Tb2CoGa8 (space group P4/mmm) by PBE => ΔEf -0.49 eV/atom
Sb2SSeI2 (space group Pmn21), +2.4% uniaxial strain along [010], other dimensions held by PBE+D3(BJ) => avg. NN distance rNN 2.762 Å, shortest S–X distance (X in the first shell) 2.505 Å, distance from S to its farthest first-shell neighbor 2.703 Å
Ge2MoCrTe6, sheet, +1% biaxial strain in its plane by PBE => maximum atom-resolved spin moment 3.173 Bohr magnetons, energy relative to the unstrained structure 1.610 meV per atom, average in-plane stress σ2D (+ tensile, − compressive) 0.640 N/m
tetragonal CrBrCl (space group P4/nmm) by PBEsol => magnetic moment 1.33 μ_B/atom
monoclinic Mo4SSeTe6 (space group Pm), uniaxial strain ∥ [010]: -1.5% by HSE06@PBE => calculated bandgap energy 1.05 eV
Pb3Zr2TiO9 (space group Pm) by HSE06 => calculated minimum direct band gap 4.137 eV
hexagonal AgRu3Si2 (space group P6/mmm) by PW91 (remark: doubtful) => N(E) within ~0.2 eV of EF 1.029 states/eV per atom
Ge2MnS4, nanosheet by rev-vdW-DF2 => workfunction 5.77 eV
ZrSnSe4, nanosheet by r2SCAN => workfunction 6.04 eV
hexagonal Ta4TiN5 (space group P-6m2) by PET-OMat-S (machine-learned potential) => ΔEf -1.28 eV/atom
orthorhombic Ga2AlAs3 (space group Imm2) by HSE06@PBE => calculated bandgap energy 1.62 eV
monoclinic W3Ge2Si4 (space group Cm), pressure: 4 GPa by LDA => mean atomic volume 13.4 A^3/atom
simple cubic elemental antimony, pressure: 1 GPa by WC+SOC => N(E) within ~0.2 eV of EF 0.472 states/eV per atom, average electron speed at the Fermi level 15.62 10⁵ m/s
tetragonal K2BiNbO6 (space group P4/mmm) by LDA (remark: doubtful) => N(E) within ~0.2 eV of EF 0.198 states/eV per atom
trigonal magnesium germanium nitride (space group P3m1) by PW91 => bulk elastic modulus 121 GPa
orthorhombic Co3NiSi8 (space group Pmmm), +2% (001) biaxial strain by PBEsol => energy relative to the unstrained structure 9.896 meV per atom, ⟨σ∥⟩ (tension positive) 5.955 GPa
rhombohedral TiTa (space group R-3m) by PBEsol => ΔEf 0.15 eV/atom
Gd3EuB24 (space group P4/mmm) by PBE+U => lattice constant a 4.124 Å, c 16.51 Å
trigonal Mo2S3Se (space group P3m1), uniaxial strain ∥ [1-100]: -3% by GFN1-xTB (tight binding) (remark: doubtful: it relaxed to a cell whose proportions differ from the given one's by over 8%) => energy relative to the unstrained structure 7.306 meV per atom, uniaxial stress (+ tensile, − compressive) -4.343 GPa
tetragonal potassium hydrogen fluoride (space group I4/mcm) by r2SCAN (remark: doubtful) => directionally averaged hole effective mass (harmonic mean) 4.690 m₀
Mg3Hf2O7 (space group Cmc21), +3% biaxial strain in the (001) plane by PBEsol => directionally averaged hole effective mass (harmonic mean) 0.880 m₀, energy relative to the unstrained structure 16.42 meV per atom, ⟨σ∥⟩ (tension positive) 7.652 GPa
CaB6 (space group Pm-3m) by PBEsol => mean atomic volume 10.1 A^3/atom [lab value: volume = 10.21 Å³/atom (diffraction)]
BiSbSe2I2 (space group P21/m) by PBE+D3(BJ) => lattice constant a 8.625 Å, cell parameter along the b axis 4.159 Å, c 10.50 Å, crystallographic density Dx 6.545 g/cc, avg. NN distance rNN 2.868 Å, β (conventional cell) 90.13 °
delafossite PtCoO2, pressure: 6 GPa by PBEsol => direction-averaged Drude plasma frequency 4.653 eV, intraband plasma energy for polarisation parallel to the basal plane 5.697 eV, directionally averaged resistivity–mean free path product 19.08 10⁻¹⁶ Ω m², basal-plane ρλ 12.73 10⁻¹⁶ Ω m²